Calculated properties

dolomite CaMgC2O6 in R-3
functional: rev-vdW-DF2
volume: 10.9 Å³/atom
experiment: volume = 10.69 Å³/atom (diffraction)

LaAg2BiO2Se2 in P4mm
functional: r²SCAN
volume: 19.6 Å³/atom